MACE-MPA-0 (machine-learned potential) gives a (100) slab of Cd3SSeTe [Imm2] (6.6 Å film) a surface energy per unit area of 0.26 J m⁻².

HSE06@PBE gives the (010) surface of BiSb3SeTe5 [Cm] (4.3 Å film) a calculated direct band gap of 2.135 eV.

MACE-MPA-0 (machine-learned potential) gives an Ag-for-Ni substitution (Ag_Ni) (9-fold site) in Ni2Al5 [P63/mmc] (1 in 8) a ΔE_sub of 2.74 eV.

rev-vdW-DF2 predicts that a (001) slab of InTaS2Se2 [P21/c] (6.3 Å film) has an E_vac − E_VBM of 5.82 eV.

optB88-vdW gives a neutral Mg vacancy defect (Vac_Mg) (site 3 of 3) in ordered Mg0.5Zn0.5O [P3m1] (36-atom cell, from the pure elements) (remark: doubtful: it includes the strain energy of another functional's geometry) a formation energy E_f of 8.98 eV.

DFT-PBEsol predicts that the (100) surface of TiVO4 [P-421m] (4.6 Å film) has a density of states within about 0.2 eV of the Fermi energy of 0.380 states/eV per atom, a degree of spin polarisation around E_F of 93.20 % and a maximum site-projected spin moment of 0.855 Bohr magnetons.

rev-vdW-DF2 predicts that α-germanium selenide [Pnma] has a cell volume per atom of 23.6 Å^3/atom. As measured, it has a volume of 22.57 Å³/atom (diffraction).

HSE06@PBE predicts that an isolated sheet of ordered WSe1.5S0.5 [Cm] (2 layers) has a calculated band gap E_g of 1.81 eV.

DFT-PBEsol predicts that a (11-20) slab of AsP [R3m] (21.8 Å film) has an EA of 4.76 eV.

PBE+D3(BJ) gives an isolated sheet of β-indium monoselenide [P63/mmc] (2 layers) an average nearest-neighbor distance of 2.655 Å, a thickness excluding van der Waals radii of 13.77 Å and an average spacing between adjacent layers of 8.391 Å.

PBE+D4 predicts that a neutral In antisite on the Al site (In_Al) (site 1 of 2) in InAl2N3 [Cmc21] (24-atom cell, from the pure elements) (remark: doubtful: it includes the strain energy of another functional's geometry) has a formation energy E_f of 3.55 eV.

DFT-r2SCAN predicts that Mg3Ag5 [C222] has a density of states within about 0.4 eV of the Fermi energy of 0.272 states/eV per atom.